Simulation summary

| Crystal | Symmetry | Theory | Remark | ω_max(Γ) [cm^-1] | measured |
|---|---|---|---|---|---|
| Y2S2Se | Immm | LDA | without LO-TO splitting | 317 | - |
| MoNi₈ | #139 | PBEsol | without LO-TO splitting | 293 | - |
| C₂MgSSc₄ | #187 | PBEsol | without LO-TO splitting | 534 | - |
| MgHf2In3 | Cmmm | PBEsol | without LO-TO splitting | 243 | - |
| Mo₅NbTa₂ | #139 | PBEsol | without LO-TO splitting | 265 | - |
| Hf₃Se₁₀Ta₂ | #12 | rVV10 | without LO-TO splitting | 231 | - |
| Hf₂N₄NbTi | #160 | MACE-MPA-0 (machine-learned potential) | without LO-TO splitting | 499 | - |
| S₂Y | #12 | PET-OMat-S (machine-learned potential) | without LO-TO splitting | 487 | - |
| O₃SnTi | #11 | PBEsol | without LO-TO splitting | 770 | O3SnTi (R-3): highest zone-centre phonon 706 cm⁻¹ (powder, 300 K, Raman) |
| Al₄Co₅Ti | #123 | MACE-MPA-0 (machine-learned potential) | without LO-TO splitting | 377 | - |
| Co₂Fe₃Ni₃ | #99 | SevenNet-l3i5 (machine-learned potential) | without LO-TO splitting | 347 | - |
| CoTi₄ | #87 | PBEsol | without LO-TO splitting | 290 | - |
| Co₆Cu | #12 | PBEsol | without LO-TO splitting | 290 | - |
| Al₂Y₃Zn | #164 | PBEsol | without LO-TO splitting | 275 | - |
| HgAlSCl | P3m1 | MACE-MPA-0 (machine-learned potential) | without LO-TO splitting | 571 | - |
| Ru2PtNiAl4 | P4/mmm | PBEsol | without LO-TO splitting | 402 | - |
| Co₆Si₆Ta | #191 | PBEsol | without LO-TO splitting | 507 | - |
| Al₂BaMgSi | #44 | PBEsol | without LO-TO splitting | 348 | - |
| AsLa₅P₄ | #71 | SevenNet-l3i5 (machine-learned potential) | without LO-TO splitting | 243 | - |
| AlIn₂La₆ | #189 | PBEsol | without LO-TO splitting | 255 | - |
| Fe₄Pt₅V | #123 | PBEsol | without LO-TO splitting | 292 | - |
| ScTiIr | P-62m | PBEsol | without LO-TO splitting | 312 | - |
| CoNb₄Ru₅ | #12 | PBEsol | without LO-TO splitting | 260 | - |
| Pb₂S₃SeSn₂ | #166 | PBEsol | without LO-TO splitting | 230 | - |